Simulation summary

LDA predicts that ordered Sn₀.₅Ge₀.₂₅Si₀.₂₅ (Pmm2, no. 25) (remark: without LO-TO splitting) has an ω_max(Γ) of 347 1/cm.
PBE+D3(BJ) predicts that As2S3 (C2/m) (on the lattice of As2Se3) (remark: without LO-TO splitting) has an ω_max(Γ) of 344 1/cm.
PET-OMat-S (machine-learned potential) predicts that ordered Cd₀.₅Zn₀.₅S₀.₅Se₀.₅ (R3m, no. 160) (remark: without LO-TO splitting) has an ω_max(Γ) of 260 1/cm.
MACE-MPA-0 (machine-learned potential) predicts that SnHf₅N₈ (R3̄m, no. 166) (remark: without LO-TO splitting) has an ω_max(Γ) of 683 1/cm.
MACE-MPA-0 (machine-learned potential) gives ordered W₀.₅Mo₀.₅Si₂ (I4₁/amd, no. 141) (remark: without LO-TO splitting) an ω_max(Γ) of 403 1/cm.
PBEsol gives MgCd2ZnO4 (Pm) (remark: without LO-TO splitting) an ω_max(Γ) of 552 1/cm.
PET-OMat-S (machine-learned potential) gives ordered PbSe₀.₅Te₀.₅ (R3m, no. 160) (remark: doubtful: it relaxed to a cell whose proportions differ from the given one's by over 8%; without LO-TO splitting) an ω_max(Γ) of 130 1/cm.
PET-OMat-S (machine-learned potential) predicts that RuZrTiN₃ (P3m1, no. 156) (remark: without LO-TO splitting) has an ω_max(Γ) of 596 1/cm.
PBEsol predicts that hexagonal Ag2O (P-3m1) (+4.5% biaxial strain in the (0001) plane) (remark: without LO-TO splitting) has an ω_max(Γ) of 309 1/cm. When unstrained Ag2O (Pn-3m) is measured, the highest zone-centre phonon is 540 cm⁻¹ (powder, 300 K, far-infrared absorption).
PBEsol predicts that zincblende ZnSe (+1% biaxial strain in the (001) plane) (remark: without LO-TO splitting) has an ω_max(Γ) of 207 1/cm. Experimentally, unstrained ZnSe (zincblende, F-43m) has a highest zone-centre phonon of 207 cm⁻¹ (Raman scattering).
PET-OMat-S (machine-learned potential) predicts that Mn2Co3Ni3 (P-4m2) (remark: without LO-TO splitting) has an ω_max(Γ) of 281 1/cm.
PET-OMAD-S (machine-learned potential) gives CuSe (P6₃mc, no. 186) (remark: without LO-TO splitting) an ω_max(Γ) of 226 1/cm. Experiment gives CuSe (hexagonal CuSe, P63/mmc) a highest zone-centre phonon of 262 cm⁻¹ (powder, micro-Raman spectroscopy).
LDA predicts that NbC (Fm3̄m, no. 225) (on the lattice of HfC) (remark: without LO-TO splitting) has an ω_max(Γ) of 433 1/cm. When unstrained NbC (Fm-3m) is measured, the zone-centre TO phonon is 17 THz (zone-centre optical mode, TO and LO not distinguished).
PBE+D3(BJ) predicts that ZrSnSe₄ (P2/m, no. 10) (remark: without LO-TO splitting) has an ω_max(Γ) of 243 1/cm.
PET-OMat-S (machine-learned potential) gives La₂RuMnO₆ (Fm3̄m, no. 225) (remark: without LO-TO splitting) an ω_max(Γ) of 659 1/cm.
SevenNet-l3i5 (machine-learned potential) predicts that TaWC₂ (P4/mmm, no. 123) (+2.4% biaxial strain in the (001) plane, other dimensions held) (remark: without LO-TO splitting) has an ω_max(Γ) of 405 1/cm.
r2SCAN predicts that CuAl₅Se₈ (F4̄3m, no. 216) (remark: without LO-TO splitting) has an ω_max(Γ) of 391 1/cm.
GFN1-xTB (tight binding) predicts that SnZr₂WSe₈ (P3m1, no. 156) (remark: doubtful: it relaxed to a cell whose proportions differ from the given one's by over 8%; without LO-TO splitting) has an ω_max(Γ) of 250 1/cm.
PET-OMat-S (machine-learned potential) predicts that Ni₂TiO₄ (Fd3̄m, no. 227) (remark: without LO-TO splitting) has an ω_max(Γ) of 741 1/cm.
PBEsol gives alpha-Si3N4 (P31c) (remark: without LO-TO splitting) an ω_max(Γ) of 1013 1/cm. Measurements on it find a highest zone-centre phonon of 1034 cm⁻¹ (powder, Raman spectroscopy at room temperature).
PBEsol gives BeZnTe₂ (P3m1, no. 156) (remark: without LO-TO splitting) an ω_max(Γ) of 462 1/cm.
LDA predicts that MgSnN₂ (R3m, no. 160) (+2% biaxial strain in the (11-20) plane) (remark: without LO-TO splitting) has an ω_max(Γ) of 652 1/cm.
optB86b-vdW predicts that Al₂NP (P3m1, no. 156) (remark: without LO-TO splitting) has an ω_max(Γ) of 638 1/cm.
optB86b-vdW predicts that Co₂P (Fm3̄m, no. 225) (remark: without LO-TO splitting) has an ω_max(Γ) of 409 1/cm.
PBEsol gives cubic perovskite SrHfO₃ (remark: without LO-TO splitting) an ω_max(Γ) of 597 1/cm.
LDA gives 2H-AgGaO₂ (remark: without LO-TO splitting) an ω_max(Γ) of 712 1/cm. Experiment gives AgGaO2 (3-layer polytype, R-3m) a highest zone-centre phonon of 674 cm⁻¹ (powder, Raman).
PET-OMAD-S (machine-learned potential) predicts that ordered Li₃P₀.₅As₀.₅ (P4/mmm, no. 123) (remark: without LO-TO splitting) has an ω_max(Γ) of 450 1/cm.
PET-MAD-S 1.6 (machine-learned potential) gives PbCd₂SSe₂ (P3̄m1, no. 164) (+3.6% biaxial strain in the (0001) plane) (remark: without LO-TO splitting) an ω_max(Γ) of 204 1/cm.
MACE-MPA-0 (machine-learned potential) gives YAlInN₃ (P3m1, no. 156) (remark: without LO-TO splitting) an ω_max(Γ) of 568 1/cm.
PBEsol predicts that rock-salt AlSb (Fm-3m) (remark: without LO-TO splitting) has an ω_max(Γ) of 181 1/cm. As measured, AlSb (F-43m) has a highest zone-centre phonon of 319 cm⁻¹ (infrared reststrahlen reflectivity).
PET-OMat-S (machine-learned potential) predicts that TiPtAl₂ (Pmn2₁, no. 31) (remark: without LO-TO splitting) has an ω_max(Γ) of 369 1/cm.
PBE+D3(BJ) gives AsScSeTe₂ (R3m, no. 160) (remark: without LO-TO splitting) an ω_max(Γ) of 255 1/cm.